Sc2S3 in C2/c; PBEsol; volume per atom 20 Å³ per atom
TiCr5 in C2/m, -1.6% biaxial strain in the (010) plane; PBEsol; volume per atom 12 Å³ per atom
CaOS3Sb2 in Cm; r²SCAN; volume per atom 25 Å³ per atom
C6VZr5 in P-3m1; r²SCAN; volume per atom 12 Å³ per atom
TaP (tantalum monophosphide) in I4_1md; MACE-MPA-0 (machine-learned potential); volume per atom 16 Å³ per atom
Ta5W in Cmmm; HSE06; volume per atom 18 Å³ per atom
Au2Ga2MgSr in P-3m1; HSE06; volume per atom 22 Å³ per atom
Br3Cl3Rb2Te in Cm; r2SCAN+rVV10; volume per atom 32 Å³ per atom
Sr2Zn2GeSn in P-6m2; WC; volume per atom 26 Å³ per atom
Pt5Ru in Cmmm; HSE06; volume per atom 15 Å³ per atom
Co5Li in P4/mmm; PET-OMat-S (machine-learned potential); volume per atom 11 Å³ per atom
CrB4 in Immm, -1.6% biaxial strain in the (001) plane; HSE06; volume per atom 7 Å³ per atom [measured: unstrained CrB4 (Immm): volume 7.48 Å³/atom (293 K, diffraction)]
Ag4TiTe4 in I-42m, -3% biaxial strain in the (110) plane; GAM; volume per atom 32 Å³ per atom
Al2BaS2Se2 in Cccm; r²SCAN; volume per atom 28 Å³ per atom
MgSrZn4 in P6/mmm; PET-MAD-S 1.6 (machine-learned potential); volume per atom 20 Å³ per atom
LaSc2Al3N6 in P3m1; r²SCAN; volume per atom 11 Å³ per atom